{"formula": "ThPbRbF7", "sg": "P2_1/m", "xc": "DFT-HSE06", "theoretical band gap [eV]": 6.7}
{"formula": "ordered Ta0.5Nb0.5S2", "sg": "Pm", "xc": "optB86b-vdW", "net magnetic moment [μB per atom]": 0.0}
{"formula": "Mn2OCl2", "sg": "Fdd2", "case": "transition: Néel", "xc": "r2SCAN fit to orders", "mean-field Néel temperature by the fit to orders [K]": 288, "Curie-Weiss temperature by the fit to orders [K]": -597, "magnon bandwidth by the fit to orders [meV]": 44, "magnon speed by the fit to orders [km/s]": 16.6}
{"formula": "CoRbF4", "sg": "Cm", "xc": "r2SCAN+U", "density [g/cm³]": 4.11, "energy above competing phases [meV/atom]": 74}
{"formula": "NaSbSe2", "sg": "C2/c", "xc": "DFT-HSE06", "theoretical band gap [eV]": 1.1, "expt.": "NaSbSe2 (Fm-3m): band gap = 1.3 eV (298 K, approximate)"}
{"formula": "Cr2EuSi2B", "sg": "P4/mmm", "xc": "DFT-PBE", "largest atomic moment [μB]": 6.45, "magnetisation [T]": 0.78, "size of the spin polarisation at Fermi level [%]": 16}
{"formula": "RhCo3", "sg": "P6_3/mmc", "xc": "DFT-PBE", "net magnetic moment [μB per atom]": 1.5}
{"formula": "Mg7Zr2S11", "sg": "C2/m", "xc": "DFT-PBEsol", "net magnetic moment [μB per atom]": 0.0}
{"formula": "CrNi3B4", "sg": "Pm", "xc": "DFT-r2SCAN", "net magnetic moment [μB per atom]": 0.0}
{"formula": "Ti2O3F", "sg": "Amm2", "xc": "DFT-r2SCAN", "volume [Å³ per atom]": 11}
{"formula": "BiAgS2", "sg": "Fd-3m", "xc": "DFT-PBE", "formation energy [eV per atom]": -0.2, "expt.": "BiAgS2 (phase not stated): formation enthalpy = -118.6 kJ/mol (298 K, EMF)"}
{"formula": "CoTlIO6", "sg": "P312", "xc": "r2SCAN+U", "remark": "the magnetic order is undecided", "net magnetic moment [μB per atom]": 0.0}
{"formula": "Mn3CaO6", "sg": "R3", "xc": "DFT-r2SCAN", "net magnetic moment [μB per atom]": 0.0}
{"formula": "TaRb2Br6Cl", "sg": "Fd-3m", "xc": "DFT-HSE06", "theoretical least direct gap [eV]": 3.02}
{"formula": "NaCuO2", "sg": "Fd-3m", "xc": "DFT-r2SCAN", "volume [Å³ per atom]": 10, "expt.": "NaCuO2 (C2/m): volume = 11.45 Å³/atom (diffraction)"}
{"formula": "SnAuY", "sg": "P6_3mc", "case": "compare: structure", "xc": "LDA against the same structure", "energy in LDA above the lower structure in its try's report [meV per atom]": 28}
{"formula": "SnRh2Sm", "sg": "Fm-3m", "xc": "DFT-PBE", "remark": "4f levels left out", "theoretical band gap [eV]": 0.0}
{"formula": "Al2(HPO4)(H2PO4)(PO4)", "sg": "P1", "xc": "DFT-r2SCAN", "density [g/cm³]": 2.11, "energy above competing phases [meV/atom]": 23, "cohesive energy [eV/atom]": 5.27}
{"formula": "Nd3CNCl2", "sg": "R3m", "xc": "r2SCAN+rVV10", "formation energy [eV per atom]": -1.7}
{"formula": "CoICl", "sg": "I212121", "xc": "r2SCAN+U", "largest atomic moment [μB]": 2.55, "magnetisation [T]": 0.00, "lead of parallel spins over the best other order [meV per magnetic atom]": -24}
{"formula": "Fe2OCl4", "sg": "P2_1/m", "xc": "DFT-r2SCAN", "density [g/cm³]": 2.87, "energy above competing phases [meV/atom]": 65, "cohesive energy [eV/atom]": 3.65}
{"formula": "Ca2Bi2TeCl5", "sg": "P-3m1", "xc": "DFT-HSE06", "theoretical least direct gap [eV]": 0.54}
{"formula": "Ti2LiO4 spinel", "case": "bands: r2scan, kelvin: 600", "xc": "r2SCAN+DMFT on the frontier bands at 600 K, paramagnetic", "paramagnet's gap by DMFT on the frontier bands [eV]": 0.0, "mass enhancement by DMFT on the frontier bands": 1.5, "paramagnet's lasting local moment along one axis by DMFT on the frontier bands [μB]": 0.2, "instantaneous local moment along one axis by DMFT on the frontier bands [μB]": 0.70}
{"formula": "GaPdHf", "sg": "Pnma", "xc": "DFT-r2SCAN", "volume [Å³ per atom]": 17, "expt.": "GaPdHf (P-62c): volume = 16.99 Å³/atom (293 K, diffraction)"}
{"formula": "NaMnF4", "sg": "P21/c", "xc": "r2SCAN+U", "formation energy [eV per atom]": -2.9}
{"formula": "Ni2NbLiSb2", "sg": "I-42d", "xc": "DFT-HSE06", "theoretical band gap [eV]": 0.6}
{"formula": "orthorhombic Ta3N5", "xc": "r2SCANh", "net magnetic moment [μB per atom]": 0.0}
{"formula": "Fe2Mn3O4F4", "sg": "R3m", "xc": "r2SCAN+U", "largest atomic moment [μB]": 4.17, "magnetisation [T]": 1.06, "lead of parallel spins over the best other order [meV per magnetic atom]": -159}
{"formula": "La3LiO", "sg": "Pm-3m", "xc": "DFT-r2SCAN", "theoretical band gap [eV]": 0.0}
{"formula": "AlBe4LiN4", "sg": "P2/m", "xc": "DFT-r2SCAN", "formation energy [eV per atom]": -1.2}
{"formula": "Fe2CaS4", "sg": "Cccm", "xc": "r2SCAN linear response, Monte Carlo", "Néel temperature by linear response [K]": 646}
{"formula": "OsLiO3", "sg": "R-3c", "xc": "DFT-r2SCAN", "largest atomic moment [μB]": 1.04, "magnetisation [T]": 0.00}